[PET-OMat-S (machine-learned potential)] hexagonal Zr3Ta2HfN6 (P-6m2, #187) (remark: without LO-TO splitting): highest zone-center phonon frequency = 649 cm⁻¹
[HSE06] CaCu2Au3 (P6/mmm), on the lattice of CaCu2Zn3: density of states within about 0.2 eV of the Fermi level = 0.241 states/eV per atom
[PET-OMat-S+D3(BJ) (machine-learned potential)] tetragonal TiHf2SiO8 (I-4m2, #119): mean lattice thermal conductivity at 300 K = 4.813 W/(m K), lattice thermal conductivity across the c axis at 300 K = 4.522 W/(m K), lattice thermal conductivity along the c axis at 300 K = 5.396 W/(m K), mean lattice thermal conductivity at 300 K with a single isotope of each element = 4.826 W/(m K)
[LDA (VWN)] L12 Cu3Al (Pm-3m): computed band gap = 0.00 eV
[rMGGAC] trigonal Ba3S2Se (P-3m1, #164): computed smallest direct gap = 2.847 eV
[r²SCAN+rVV10] monoclinic SnHfSSe3 (Cm, #8): formation energy = -1.08 eV per atom
[PBEsol] hexagonal SnRh (P6_3/mmc, #194): volume = 18.8 Å³ per atom [experiment: SnRh (P213): volume = 16.92 Å³/atom (diffraction)]
[PET-OMat-S (machine-learned potential)] YCuNiGe2 (I-4m2) (remark: without LO-TO splitting): highest zone-center phonon frequency = 243 cm⁻¹
[PBEsol+DMFT] tetragonal CuZnO2 (P4/mmm, #123): largest lasting moment of a d shell in the paramagnet = 0.922 μB, largest instantaneous moment of a d shell = 0.962 μB
[PBEsol] cubic CoBa2SbO6 (Fm-3m, #225) (remark: not the ground state): elastic constant C44 = 95.75 GPa, largest spin moment on one atom = 2.833 μB, Poisson's ratio (Hill average) = 0.341
[revTPSS] CaSnTe2 (P4/mmm): formation energy = -1.04 eV per atom
[optB88-vdW] B1 indium(III) nitride, (110) biaxial strain, ε = -2.4%: volume = 12.8 Å³ per atom [experiment: unstrained InN (P63mc): volume = 15.39 Å³/atom (diffraction)]
[PET-OMAD-S (machine-learned potential)] rhombohedral MgLiSeCl (R3m, #160): elastic constant C44 = 5.32 GPa, Poisson's ratio (Hill average) = 0.378, longitudinal speed of sound in a polycrystal = 3.992 km/s, transverse speed of sound in a polycrystal = 1.766 km/s, elastic Debye temperature = 205.9 K
[MACE-MPA-0 (machine-learned potential)] Hf5Au (P4/mmm) (remark: without LO-TO splitting): highest zone-center phonon frequency = 132 cm⁻¹
[PBEsol] monoclinic titanium(IV) nitride (C2/m, #12): elastic Debye temperature = 842.6 K
[PBEsol] cubic NiRuP (F-43m, #216): volume = 12.6 Å³ per atom
[PBEsol] WRh (Pmma), -1.2% biaxial strain in the (010) plane: volume = 14.2 Å³ per atom
[r²SCAN+D3(BJ)] orthorhombic AsOF (Pna2_1, #33), uniaxially strained by +1% along [001]: lowest optical phonon at the zone centre (negative if imaginary) = 52.20 cm⁻¹
[HISS] A15 V3Ge (Pm-3n): computed band gap = 0.00 eV [experiment: band gap = 0 eV (A15, a metal, no gap)]
[PET-OMat-S+D3(BJ) (machine-learned potential)] rhombohedral caesium hexafluorobromate (R-3m, #166), (11-20) biaxial strain, ε = +2.25% (remark: without LO-TO splitting): highest zone-center phonon frequency = 534 cm⁻¹ [experiment: unstrained CsBrF6 (R-3): highest zone-centre phonon = 562 cm⁻¹ (powder, Raman)]
[MS2] hexagonal SnTi (P6_3/mmc, #194) (remark: doubtful: it includes the strain energy of another functional's geometry): formation energy = -0.18 eV per atom
[SevenNet-l3i5 (machine-learned potential)] rhombohedral In3Al2P4Sb (R3m, #160): shear modulus (Hill average) = 28.02 GPa, Young's modulus (Hill average) = 72.41 GPa, elastic constant C11 = 98.28 GPa, elastic constant C12 = 35.81 GPa, elastic constant C13 = 34.48 GPa, elastic constant C33 = 117.0 GPa
[PBEsol] tetragonal HfNa2BrI5 (I4mm, #107): lowest optical phonon at the zone centre (negative if imaginary) = -25.71 cm⁻¹, mean electronic relative permittivity = 3.784, long-wavelength refractive index (mean over directions) = 1.945, birefringence (extraordinary less ordinary index) = -0.078
[HSE06] monoclinic InZnCsBr2Cl4 (C2, #5): highest zone-centre vibration of the computed cell = 268.1 cm⁻¹, energy of mixing from CsZnInCl6 and CsZnInBr6 in the P312 structure = -0.401 meV/atom
[PBEsol] Cd2HgSeTe2 (P3m1): elastic constant C44 = 12.01 GPa, Poisson's ratio (Hill average) = 0.358, longitudinal speed of sound in a polycrystal = 3.093 km/s, transverse speed of sound in a polycrystal = 1.453 km/s, elastic Debye temperature = 152.9 K
[r²SCAN] zinc-blende Si0.5Ge0.5, uniaxially strained by +0.5% along [110]: volume = 21.4 Å³ per atom
[r²SCAN] monoclinic NbMg4PN6 (Cm, #8): lowest optical phonon at the zone centre (negative if imaginary) = 183.8 cm⁻¹, mean electronic relative permittivity = 4.710, long-wavelength refractive index (mean over directions) = 2.170
[r²SCAN+D3(BJ)] monoclinic ordered BCl0.5Br2.5 (Pm, #6): mean electron effective mass = 2.04 electron masses
[SevenNet-l3i5 (machine-learned potential)] monoclinic InAg2Au2 (C2/m, #12) (remark: without LO-TO splitting): highest zone-center phonon frequency = 132 cm⁻¹
[MACE-MPA-0 (machine-learned potential)] tetragonal Sn2NiLaGe (I4mm, #107): lowest optical phonon at the zone centre (negative if imaginary) = 56.14 cm⁻¹
[rSCAN] Rb2AsF5 (I4mm): formation energy = -2.65 eV per atom
[OFR2] Ta5MoSi2 (P-4m2): density of states within about 0.2 eV of the Fermi level = 0.890 states/eV per atom